formula & space group & functional & remark & result & measured \\
\hline
CaZnC2O6 & R-3 & DFT-r2SCAN & - & average ε∞ 2.905; isotropically averaged refractive index n(λ → ∞) 1.704; birefringence n∥ − n⊥ relative to the optic axis -0.200 & refractive index = 1.55 (minrecordite, at 589 nm, along c) \\
Al₂ScY₃N₆ & C2, #5 & DFT-PBE & - & average ε∞ 8.993 & - \\
GaAlN2 & Pmn21 & DFT-PBE & - & average ε∞ 5.077; isotropically averaged refractive index n(λ → ∞) 2.253 & Al0.5Ga0.5N (alloy, P63mc): electronic permittivity = 4.4 (film, in the basal plane, infrared ellipsometry) \\
PbSi₂N₄ & Cc, #9 & DFT-PBE & doubtful & average ε∞ 7.192 & - \\
In₃Ga₂ScN₆ & C2/m, #12 & DFT-PBEsol & - & average ε∞ 9.732; isotropically averaged refractive index n(λ → ∞) 3.120 & - \\
NaCl-type BaTe & - & DFT-PBEsol & - & average ε∞ 6.267; isotropically averaged refractive index n(λ → ∞) 2.503; birefringence n∥ − n⊥ relative to the optic axis 0.000 & electronic permittivity = 5.3 (rock-salt), refractive index = 2.44 (at 589 nm) \\
NaCl-type NaH & - & DFT-PBE & - & average ε∞ 3.116 & - \\
Zn₂CdMgO₄ & Pm, #6 & DFT-PBE & doubtful & average ε∞ 5.086 & - \\
BiSi2TaO8 & I-4m2 & DFT (LDA) & - & average ε∞ 4.850 & - \\
GaAlInScN₄ & Pm, #6 & DFT-PBE & - & average ε∞ 6.251 & - \\
rhombohedral perovskite LaGaO₃ & - & DFT-PBE & - & average ε∞ 4.981; isotropically averaged refractive index n(λ → ∞) 2.232; birefringence n∥ − n⊥ relative to the optic axis -0.071 & - \\
SrBaLi₂F₆ & P4/mmm, #123 & DFT-PBEsol & - & average ε∞ 2.577 & - \\